r²SCAN predicts that Zr2InZn6 (P6/mmm) has a calculated density of 7.354 g/cm³, a mean distance to the closest neighbouring atom of 2.634 Å, a unit cell dimension a of 7.538 Å, a c-axis length of 3.164 Å and an average nearest-neighbor distance at the 14-coordinate In site of 3.014 Å.
r2SCAN+D3(BJ) predicts that BiSb$_{3}$Te$_{6}$ (Cm) has a calculated density of 6.564 g/cm³, a mean distance to the closest neighbouring atom of 3.014 Å, a unit cell dimension a of 22.51 Å, a lattice constant b of 4.286 Å, a c-axis length of 7.442 Å and a β (conventional cell) of 109.2 °.
r²SCAN gives AuCoP (F-43m) a calculated density of 10.53 g/cm³, a mean distance to the closest neighbouring atom of 2.450 Å, a unit cell dimension a of 5.657 Å and an average nearest-neighbor distance at the 4-coordinate Au site of 2.450 Å.
r²SCAN predicts that LaIn$_{2}$AuO$_{6}$ (P-1) has a calculated density of 7.941 g/cm³, a mean distance to the closest neighbouring atom of 2.084 Å, a unit cell dimension a of 3.889 Å, a lattice constant b of 5.698 Å, a c-axis length of 6.673 Å and an average nearest-neighbor distance at the 6-coordinate La site of 2.484 Å.
r²SCAN gives CaCuP (P6$_{3}$/mmc) a calculated density of 4.054 g/cm³, a mean distance to the closest neighbouring atom of 2.560 Å, a unit cell dimension a of 4.014 Å, a c-axis length of 7.901 Å and an average nearest-neighbor distance at the 6-coordinate Ca site of 3.045 Å. In the lab, it shows a = 4.06, c = 7.811 Å (powder XRD).
r²SCAN gives Ba4S3Se (Pm-3m) a calculated density of 4.413 g/cm³, a mean distance to the closest neighbouring atom of 3.242 Å, a unit cell dimension a of 6.484 Å and an average nearest-neighbor distance at the 6-coordinate Ba site of 3.242 Å.
PBEsol gives antiperovskite Lu$_{3}$AlC a calculated density of 9.130 g/cm³, a mean distance to the closest neighbouring atom of 2.534 Å, a unit cell dimension a of 4.681 Å and an average nearest-neighbor distance at the 2-coordinate Lu site of 2.340 Å.
r²SCAN predicts that full-Heusler TiRu$_{2}$Al has a calculated density of 8.297 g/cm³, a mean distance to the closest neighbouring atom of 2.621 Å, a unit cell dimension a of 6.053 Å and an average nearest-neighbor distance at the 12-coordinate Ru site of 2.756 Å.
r²SCAN gives HgRhNiIn (F-43m) a calculated density of 12.43 g/cm³, a mean distance to the closest neighbouring atom of 2.745 Å, a unit cell dimension a of 6.340 Å and an average nearest-neighbor distance at the 8-coordinate Hg site of 2.745 Å.
PBEsol gives erbium dialuminide (P6/mmm) a calculated density of 6.048 g/cm³, a mean distance to the closest neighbouring atom of 2.795 Å, a unit cell dimension a of 4.554 Å, a c-axis length of 3.382 Å and an average nearest-neighbor distance at the 14-coordinate Er site of 3.163 Å. Experiment gives ErAl2 (Fd-3m) a density of 6.203 g/cm³ (X-ray density).
r²SCAN predicts that Zr3CN2 (P-62m) has a calculated density of 6.827 g/cm³, a mean distance to the closest neighbouring atom of 2.340 Å, a unit cell dimension a of 5.510 Å, a c-axis length of 2.902 Å and an average nearest-neighbor distance at the 6-coordinate Zr site of 2.341 Å.
r2SCAN+rVV10 gives ZrW$_{3}$S$_{7}$Se (P3m1) a calculated density of 6.784 g/cm³, a mean distance to the closest neighbouring atom of 2.462 Å, a unit cell dimension a of 3.367 Å, a c-axis length of 23.59 Å and an average nearest-neighbor distance at the 6-coordinate W site of 2.454 Å.
HSE06 gives Pb2InO3F (P4/nmm) a calculated density of 8.733 g/cm³, a mean distance to the closest neighbouring atom of 2.213 Å, a unit cell dimension a of 4.146 Å, a c-axis length of 13.19 Å and a mean first-shell distance at the Pb site of 2.533 Å.
r²SCAN predicts that YAgO$_{2}$ (P6$_{3}$/mmc) has a calculated density of 5.759 g/cm³, a mean distance to the closest neighbouring atom of 2.113 Å, a unit cell dimension a of 3.504 Å, a c-axis length of 12.41 Å and an average nearest-neighbor distance at the 2-coordinate Ag site of 2.059 Å.
r²SCAN gives Ga4PAs2Sb (Pmm2) a calculated density of 5.141 g/cm³, a mean distance to the closest neighbouring atom of 2.435 Å, a unit cell dimension a of 4.053 Å, a lattice constant b of 8.119 Å, a c-axis length of 5.706 Å and an average nearest-neighbor distance at the 4-coordinate Ga site of 2.483 Å.
r²SCAN predicts that Ga$_{4}$P$_{2}$AsSb (I-4) has a calculated density of 4.900 g/cm³, a mean distance to the closest neighbouring atom of 2.413 Å, a unit cell dimension a of 5.678 Å, a c-axis length of 11.30 Å and an average nearest-neighbor distance at the 4-coordinate Ga site of 2.458 Å.